Computed values

[DFT (PBEsol)] Fe2Co3Mn in P4mm (remark: doubtful): electronic density of states near the Fermi level (within about 0.2 eV) = 1.314 states/eV per atom, DOS spin polarization near E_F = -1.74 %, highest spin moment of any atom = 1.857 μB
[r2SCAN+SOC] Ta2TiN3 in Cm: cell volume per atom = 10 Å³ per atom
[HSE12s] SrMg3Ga in Cmcm: electronic density of states near the Fermi level (within about 0.4 eV) = 0.483 states/eV per atom
[DFT (PBEsol)] L10 NiFe, biaxial ε_∥ = +1.5%, (110) plane: cell volume per atom = 11 Å³ per atom; vs lab value: unstrained NiFe (P4/mmm): volume 11.49 Å³/atom (diffraction)
[rVV10] CuSiSO2 in Pmc21 (remark: doubtful: the cell and its end members may not have kept one structure): energy relative to the composition-weighted average of CuSiO3 and CuSiS3 in their Pmma forms = 30.62 meV/atom
[OFR2] La2Hf2O7 in C2/m, on the lattice of La2Ti2O7: computed minimum direct band gap = 3.885 eV
[DFT (LDA)] RhGa in Pm-3m, constrained to the CoGa lattice: electronic density of states near the Fermi level (within about 0.2 eV) = 0.282 states/eV per atom, Fermi-surface average of v_F = 5.887 10⁵ m/s
[DFT (LDA)] B2PSb in R3m, +0.5% uniaxial strain along [0001]: cell volume per atom = 15 Å³ per atom
[DFT (PBEsol)] YTlGeBr6 in P312: K_0 = 16 GPa
[DFT (LDA)] Sn2PbC in I-42d: K_0 = 73 GPa
[DFT (r2SCAN)] WRu3Si4 in R3: cell volume per atom = 13 Å³ per atom
[DD-RSH-CAM] ScGaWO6 in P-31c: computed minimum direct band gap = 5.083 eV